First-principles data

Formula & Symmetry & Case & Method & Result & measured \\
\hline
tetragonal TaPd2Zn & P4/mmm & - & DFT (PBEsol) & electronic density of states near the Fermi level (within about 0.2 eV) 0.477 states/eV per atom; G_VRH 80.96 GPa; aggregate Young's modulus Y (VRH) 213.2 GPa; elastic modulus C11 327.1 GPa; elastic modulus C12 104.7 GPa; elastic modulus C13 159.2 GPa & - \\
tetragonal SrAg2P2 & I4/mmm & - & SOGGA & electronic density of states near the Fermi level (within about 0.2 eV) 0.374 states/eV per atom & - \\
cubic ScCo2Sn & Fm-3m & - & DFT (PBEsol) & electronic density of states near the Fermi level (within about 0.2 eV) 0.390 states/eV per atom; ⟨vF⟩ 4.037 10⁵ m/s; spin polarization around the Fermi energy 75.08 %; largest single-site spin moment (m_max) 0.621 Bohr magnetons & ordered moment 0.55 μB (for Co, magnetization at 5 K) \\
orthorhombic HfPd2 & Fddd & - & HSE12 & electronic density of states near the Fermi level (within about 0.2 eV) 0.137 states/eV per atom & - \\
cubic MnFe3 & Pm-3m & - & HSE06 hybrid DFT & electronic density of states near the Fermi level (within about 0.2 eV) 0.645 states/eV per atom; spin polarization around the Fermi energy -66.62 %; largest single-site spin moment (m_max) 3.911 Bohr magnetons & - \\
TiRh3 & P63/mmc & - & DFT (PBEsol) & electronic density of states near the Fermi level (within about 0.2 eV) 0.846 states/eV per atom & - \\
orthorhombic TaMo5 & Cmmm & -1% (001) biaxial strain & AM05 & electronic density of states near the Fermi level (within about 0.2 eV) 0.498 states/eV per atom & - \\
tetragonal Ta3Cu2 & I4/mmm & - & BEEF-vdW & electronic density of states near the Fermi level (within about 0.2 eV) 0.588 states/eV per atom; G_VRH 65.52 GPa; aggregate Young's modulus Y (VRH) 174.6 GPa; elastic modulus C11 224.5 GPa; elastic modulus C12 159.9 GPa; elastic modulus C13 132.1 GPa & - \\